{"compound": "Ir2PtNi", "space_group": "I-4m2", "method": "HSE06", "calculated electronic band gap [eV]": 0.00}
{"compound": "indium(I) chloride (InCl)", "space_group": "P6₃/mmc", "method": "GGA-PBEsol", "cell volume per atom [A^3/atom]": 38.1, "experiment": "InCl (P213): volume 29.56 Å³/atom (diffraction)"}
{"compound": "InSbO₃", "space_group": "Pna2₁", "method": "GGA-PBEsol", "static dielectric constant": 11.4}
{"compound": "HfPd₆Zn", "space_group": "P4/mmm", "system": "(001) plane strained biaxially by -0.75%", "method": "HISS", "cell volume per atom [A^3/atom]": 15.2}
{"compound": "3C-aluminum nitride", "method": "LDA", "cell volume per atom [A^3/atom]": 10.2, "experiment": "AlN (P63mc): volume 10.43 Å³/atom (diffraction)"}
{"compound": "V₅RuGa₂", "space_group": "P-4m2", "method": "LDA", "electronic density of states near the Fermi level (within about 0.2 eV) [states/eV per atom]": 1.117}
{"compound": "YScCdAg", "space_group": "F-43m", "method": "optB88-vdW", "E_form [eV atom⁻¹]": -0.31}
{"compound": "scheelite-type BaWO4", "space_group": "I41/a", "system": "at 4.5 GPa", "method": "r²SCAN", "remark": "without LO-TO splitting", "highest phonon wavenumber at q = 0 (without LO–TO splitting) [cm^-1]": 951, "experiment": "BaWO4 (scheelite, I41/a) at ambient pressure: highest zone-centre phonon 926 cm⁻¹ (single crystal, 300 K, Raman scattering)"}
{"compound": "RbK₂TlI₄", "space_group": "P2/m", "method": "vdW-DF-cx", "E_form [eV atom⁻¹]": -1.65}
{"compound": "YTeCl", "space_group": "P4/nmm", "method": "r²SCAN", "electron band mass [mₑ]": 0.41}
{"compound": "Mg₃Zn₂O₅", "space_group": "C2/m", "system": "(010) plane strained biaxially by +1.5%", "method": "HSE06", "remark": "without LO-TO splitting", "highest phonon wavenumber at q = 0 (without LO–TO splitting) [cm^-1]": 563}
{"compound": "Pd₂NiSn₄", "space_group": "R-3m", "method": "optB86b-vdW", "remark": "doubtful: it includes the strain energy of another functional's geometry", "E_form [eV atom⁻¹]": -0.38}
{"compound": "K₂CdTiO₄", "space_group": "I-4", "method": "GGA-PBEsol", "remark": "doubtful", "directionally averaged hole effective mass (harmonic mean) [mₑ]": 5.837}
{"compound": "Hf₃Ru₆In₂Ga", "space_group": "Immm", "method": "optB88-vdW", "electronic density of states near the Fermi level (within about 0.4 eV) [states/eV per atom]": 0.913}
{"compound": "Ta₂MoCo", "space_group": "P4/mmm", "method": "r²SCAN", "unit-cell parameter a [Å]": 3.173, "cell length c [Å]": 6.110, "crystallographic density Dx [g cm⁻³]": 13.95, "mean nearest-neighbor separation [Å]": 2.703}
{"compound": "half-Heusler ZnNiSb", "method": "WC", "electronic density of states near the Fermi level (within about 0.2 eV) [states/eV per atom]": 0.380, "⟨vF⟩ [10⁵ m/s]": 8.408}